Calculated properties

| compound | symmetry | case | functional | remark | result | measured |
|---|---|---|---|---|---|---|
| wurtzite GaP | P6_3mc | B atom occupying a Ga lattice site, 1 of 18 replaced | BLYP | - | calculated widest gap near the Fermi level 1.300 eV; calculated gap between filled and empty levels 1.300 eV | GaP (P63mc): band gap 2.19 eV (nanostructure, film, 10 K, photoluminescence excitation) |
| BaThP2O8 | C2/c | neutral P-site vacancy, 48 atoms/cell | DFT-HSE06 | - | calculated widest gap near the Fermi level 3.373 eV; calculated gap between filled and empty levels 2.489 eV; net spin moment of the cell 1 μB; largest spin moment on one atom 0.340 μB | - |
| Y3SbO7 | Cmcm | - | DFT-HSE06 | - | calculated widest gap near the Fermi level 4.964 eV; calculated gap between filled and empty levels 4.964 eV | - |
| CdSnO2 | Pmm2 | neutral Cd-on-Sn antisite (site 1 of 2), 24-atom cell | r2SCAN+rVV10 | - | calculated widest gap near the Fermi level 0.372 eV | - |
| TiTa3O6 | R-3 | Cl atom occupying an O lattice site (4-fold site), 1 of 24 replaced | DD-PBE0 | doubtful: a hybrid seldom loses a moment, so this one has probably kept a false state from its start | calculated widest gap near the Fermi level 0.696 eV; calculated gap between filled and empty levels 0.000 eV; net spin moment of the cell 0.000 μB; largest spin moment on one atom 0.126 μB | - |
| NaSc2BiO6 | R3 | - | DFT-HSE06 | doubtful | calculated widest gap near the Fermi level 3.286 eV | - |
| Mg2Cd5Te7 | R3m | Sb atom occupying a Te lattice site (site 6 of 7), 1 of 21 replaced | DFT-HSE06 | doubtful | calculated widest gap near the Fermi level 1.474 eV; net spin moment of the cell 0.000 μB; largest spin moment on one atom 0.000 μB | - |
| Ge2Si5 | I-4m2 | - | DFT-HSE06 | - | calculated widest gap near the Fermi level 0.978 eV; calculated gap between filled and empty levels 0.978 eV | - |
| SnBi4S7 | P-3m1 | - | DFT-HSE06 | - | calculated widest gap near the Fermi level 1.079 eV; calculated gap between filled and empty levels 1.079 eV | - |
| In2Ga2P3As | Amm2 | neutral Ga vacancy (next to 4 P), 32-atom cell | DFT-HSE06 | doubtful: the k-mesh, or the interpolation on it, may be too coarse | calculated widest gap near the Fermi level 1.284 eV | - |
| delafossite LaCuO2 | R-3m | Cd substituting for La, 1 in 8 | DFT-HSE06 | - | calculated widest gap near the Fermi level 3.382 eV; calculated gap between filled and empty levels 0.000 eV; net spin moment of the cell 1 μB; largest spin moment on one atom 0.138 μB | - |
| BaGaTaO5 | C2/c | - | HISS | - | calculated widest gap near the Fermi level 5.875 eV; calculated gap between filled and empty levels 5.875 eV | - |
| NaMnO4 | P2_1/c | neutral O-site vacancy (site 4 of 4), 24 atoms/cell | MS-B86bl | - | calculated widest gap near the Fermi level 1.225 eV; calculated gap between filled and empty levels 0.428 eV | - |
| Mg2CdZn3S6 | Cm | neutral Zn-site vacancy (site 1 of 3), 48 atoms/cell | r2SCAN0 | - | calculated widest gap near the Fermi level 3.065 eV; net spin moment of the cell 2 μB; largest spin moment on one atom 0.460 μB | - |
| ordered Hg0.5Zn0.5S0.75Se0.25 | Pm | neutral S-site vacancy (site 3 of 3), 32 atoms/cell | GW (G₀W₀@r2SCAN) | - | calculated widest gap near the Fermi level 2.061 eV; calculated gap between filled and empty levels 2.061 eV | - |
| La3CuSiS7 | P6_3 | - | r2SCAN0 | - | calculated widest gap near the Fermi level 3.554 eV; calculated gap between filled and empty levels 3.554 eV | - |